compound & space group & system & method & result & expt. \\
\hline
low cristobalite (SiO$_{2}$) & - & - & DFT (PBEsol) & lattice constant a 5.046 Å; lattice constant c 7.036 Å; density 2.228 g/cm³; mean distance to the nearest neighbour 1.620 Å & a = 4.97, c = 6.94 Å (low-cristobalite), density = 2.3 g/cm³ (cristobalite, listed as specific gravity) \\
NiAs-type SnCu & P6$_{3}$/mmc & under an applied pressure of 3 GPa & DFT (PBEsol) & lattice constant a 4.077 Å; lattice constant c 4.937 Å; density 8.518 g/cm³; mean distance to the nearest neighbour 2.563 Å; shortest distance from Sn to its first shell of neighbours 2.658 Å; longest distance from Sn to its first shell of neighbours 2.658 Å & SnCu (NiAs type, P63/mmc) at ambient pressure: a = 4.19, c = 5.08 Å \\
Sr$_{2}$CaHf$_{2}$O$_{7}$ & I4mm & - & DFT (PBE) & lattice constant a 4.121 Å; lattice constant c 20.68 Å; density 6.469 g/cm³; mean distance to the nearest neighbour 2.172 Å; shortest distance from Sr to its first shell of neighbours 2.334 Å; longest distance from Sr to its first shell of neighbours 2.927 Å & - \\
TaWSe$_{4}$ & P$\bar{3}$m1 & uniaxial strain ∥ [1$\bar{1}$00]: -0.8% & PBE+D3(BJ) & lattice constant a 3.335 Å; lattice constant c 25.44 Å; density 9.180 g/cm³; mean distance to the nearest neighbour 2.559 Å; shortest distance from W to its first shell of neighbours 2.543 Å; longest distance from W to its first shell of neighbours 2.550 Å & unstrained W0.50Ta0.50Se2 (alloy, CdCl2 type, R-3m): density = 8.999 g/cm³ (powder, X-ray density) \\
Ti$_{2}$GaAl & Cmmm & (100) plane strained biaxially by +0.75% & DFT (PBEsol) & lattice constant a 5.537 Å; lattice constant b 8.015 Å; lattice constant c 2.820 Å; density 5.107 g/cm³; mean distance to the nearest neighbour 2.769 Å; shortest distance from Ga to its first shell of neighbours 2.769 Å & - \\
Ba2FeTaO6 & P4/mmm & - & DFT (PBEsol) & lattice constant a 3.980 Å; lattice constant c 8.278 Å; density 7.690 g/cm³; mean distance to the nearest neighbour 2.132 Å; shortest distance from Ta to its first shell of neighbours 1.968 Å; longest distance from Ta to its first shell of neighbours 1.990 Å & - \\
Ni$_{3}$Ag$_{3}$Sn$_{2}$ & Pmm2 & - & DFT (PBEsol) & lattice constant a 4.433 Å; lattice constant b 5.670 Å; lattice constant c 4.850 Å; density 10.04 g/cm³; mean distance to the nearest neighbour 2.706 Å & - \\
BiNb2SbS4 & P-3m1 & -1% biaxial strain in the (0001) plane & DFT (PBE) & lattice constant a 3.352 Å; lattice constant c 17.48 Å; density 6.295 g/cm³; mean distance to the nearest neighbour 2.564 Å; shortest distance from Sb to its first shell of neighbours 2.773 Å; longest distance from Sb to its first shell of neighbours 2.773 Å & - \\
SrInSn & Pnma & - & DFT (PBEsol) & lattice constant a 7.781 Å; lattice constant b 4.779 Å; lattice constant c 9.498 Å; density 6.040 g/cm³; mean distance to the nearest neighbour 3.115 Å & - \\
Pb$_{4}$HfZrSn$_{2}$O$_{12}$ & Amm2 & (100) plane strained biaxially by -1% & DFT (PBEsol) & lattice constant a 8.215 Å; lattice constant b 8.122 Å; lattice constant c 8.273 Å; density 9.193 g/cm³; mean distance to the nearest neighbour 2.124 Å; shortest distance from O to its first shell of neighbours 1.972 Å & - \\
InGaAlSb$_{3}$ & P3m1 & uniaxial strain ∥ [1$\bar{1}$00]: -2% & DFT (PBEsol) & lattice constant a 4.372 Å; lattice constant c 10.89 Å; density 5.238 g/cm³; mean distance to the nearest neighbour 2.674 Å; shortest distance from Ga to its first shell of neighbours 2.655 Å; longest distance from Ga to its first shell of neighbours 2.683 Å & - \\
Cs$_{2}$O & R$\bar{3}$m & (0001) plane strained biaxially by -3% & DFT (PBE) & lattice constant a 4.136 Å; lattice constant c 22.89 Å; density 4.141 g/cm³; mean distance to the nearest neighbour 2.855 Å; shortest distance from O to its first shell of neighbours 2.855 Å; longest distance from O to its first shell of neighbours 2.855 Å & unstrained Cs2O (R-3m): a = 4.256, c = 18.99 Å (X-ray powder diffraction); unstrained Cs2O (anti-CdCl2 type, R-3m): density = 4.6 g/cm³ (powder, directly observed, not X-ray density) \\